Calculated properties

marcasite FeS2 [Pnnm] by DFT-r2SCAN (remark: without LO-TO splitting) -> highest Γ-point phonon frequency 457 cm^-1; vs experiment: highest zone-centre phonon 455 cm⁻¹ (Raman scattering)
monoclinic Ga2Sb2Te5Se [Cm] by rVV10 (remark: without LO-TO splitting) -> highest Γ-point phonon frequency 229 cm^-1
Y2ZnIn [P4/mmm], +2.4% uniaxial strain along [001] by vdW-DF-cx (remark: without LO-TO splitting) -> highest Γ-point phonon frequency 152 cm^-1
hexagonal Y2O3 (yttria) [P63/mmc] by DFT-r2SCAN (remark: without LO-TO splitting) -> highest Γ-point phonon frequency 598 cm^-1; vs experiment: Y2O3 (Ia-3): highest zone-centre phonon 592 cm⁻¹ (powder, Raman)
hexagonal Pd2Ge [P-62m], +2% biaxial strain in the (0001) plane by DFT-r2SCAN (remark: without LO-TO splitting) -> highest Γ-point phonon frequency 222 cm^-1
trigonal CsLiGeF6 [P312] by DFT-PBEsol (remark: without LO-TO splitting) -> highest Γ-point phonon frequency 583 cm^-1
tetragonal Be4CdTe5 [I-4m2], -0.8% strain applied along the [001] axis by PET-OMat-S (machine-learned potential) (remark: without LO-TO splitting) -> highest Γ-point phonon frequency 506 cm^-1
tetragonal CdMg3O4 [P-4m2] by DFT-HSE06 (remark: without LO-TO splitting) -> highest Γ-point phonon frequency 640 cm^-1
gamma′-trinickel aluminide, ε = +2% along [001], all other strain components zero by DFT-r2SCAN (remark: without LO-TO splitting) -> highest Γ-point phonon frequency 334 cm^-1
monoclinic MgCu2SnOSe3 [Cm] by DFT-PBEsol (remark: without LO-TO splitting) -> highest Γ-point phonon frequency 511 cm^-1
tetragonal MgAu2Sn [P4/mmm] by DFT-HSE06 (remark: without LO-TO splitting) -> highest Γ-point phonon frequency 211 cm^-1
rhombohedral CdHg2Zn2Te5 [R3m] by DFT-r2SCAN (remark: without LO-TO splitting) -> highest Γ-point phonon frequency 186 cm^-1
tetragonal CaAl2S4 (calcium thioaluminate) [I422] by DFT-PBEsol (remark: without LO-TO splitting) -> highest Γ-point phonon frequency 507 cm^-1
Pd3Al [P63/mmc] by DFT-HSE06 (remark: without LO-TO splitting) -> highest Γ-point phonon frequency 240 cm^-1
AgCuZnTiSe4 [I-4] by DFT-PBEsol (remark: without LO-TO splitting) -> highest Γ-point phonon frequency 313 cm^-1
AuBiOTe [P4/nmm] by DFT-PBEsol (remark: without LO-TO splitting) -> highest Γ-point phonon frequency 366 cm^-1
monoclinic Na2ZrO3 (sodium metazirconate) [C2/c], in the unit cell of Na2TiO3 by r²SCAN+D3(BJ) (remark: without LO-TO splitting) -> highest Γ-point phonon frequency 780 cm^-1
delafossite CuInO2 [R-3m], +1.2% shear strain between [0001] and [1-100] by PBE0 (remark: without LO-TO splitting) -> highest Γ-point phonon frequency 678 cm^-1; vs experiment: unstrained CuInO2 (3-layer polytype, R-3m): highest zone-centre phonon 678 cm⁻¹ (powder, Raman)
PtRh2Zn [Cmmm] by MACE-MPA-0 (machine-learned potential) (remark: without LO-TO splitting) -> highest Γ-point phonon frequency 213 cm^-1
rhombohedral Ta3Nb2 [R-3m] by PET-OMat-S (machine-learned potential) (remark: without LO-TO splitting) -> highest Γ-point phonon frequency 186 cm^-1
trigonal SiGe [P3m1], at a pressure of 6 GPa by DFT-PBEsol (remark: without LO-TO splitting) -> highest Γ-point phonon frequency 433 cm^-1; vs experiment: Si0.5Ge0.5 (diamond-type random alloy, Fd-3m): highest zone-centre phonon 490 cm⁻¹ (film, 300 K, Raman scattering)
cubic RhNiAl2 [Fm-3m] by DFT-r2SCAN (remark: without LO-TO splitting) -> highest Γ-point phonon frequency 338 cm^-1
Pb2Sn2SeTe3 [R3m], +1% biaxial strain in the (0001) plane by DFT-r2SCAN (remark: doubtful: the cells may differ in a second way, such as a distortion that only some of them made, so their differences needn't come from the stated change; without LO-TO splitting) -> highest Γ-point phonon frequency 135 cm^-1
orthorhombic ZnPI [Cmcm] by HSE06+D3(BJ) (remark: without LO-TO splitting) -> highest Γ-point phonon frequency 471 cm^-1
triclinic Ag2HgBr2I2 [P1] by DFT-HSE06 (remark: without LO-TO splitting) -> highest Γ-point phonon frequency 141 cm^-1
monoclinic BiBr3 (bismuth tribromide) [C2/m], biaxial ε∥ = +1%, (001) plane by DFT (LDA) (remark: without LO-TO splitting) -> highest Γ-point phonon frequency 179 cm^-1
cubic CrMn2Pd [Fm-3m] by MACE-MPA-0 (machine-learned potential) (remark: without LO-TO splitting) -> highest Γ-point phonon frequency 213 cm^-1
tetragonal Ag2CuAsTe4 [I-4], biaxial ε∥ = -1%, (110) plane by DFT-PBEsol (remark: without LO-TO splitting) -> highest Γ-point phonon frequency 194 cm^-1
rhombohedral Cs4BeAs2 [R-3m] by PET-OMat-S+D3(BJ) (machine-learned potential) (remark: without LO-TO splitting) -> highest Γ-point phonon frequency 764 cm^-1
tetragonal Ba3BeN2S [P4/mmm] by MACE-MPA-0 (machine-learned potential) (remark: without LO-TO splitting) -> highest Γ-point phonon frequency 1156 cm^-1
trigonal AcHgO6I [P312] by DFT-PBEsol (remark: without LO-TO splitting) -> highest Γ-point phonon frequency 685 cm^-1
PdIn [Pm-3m], +2.25% uniaxial strain along [111] by DFT-HSE06 (remark: without LO-TO splitting) -> highest Γ-point phonon frequency 143 cm^-1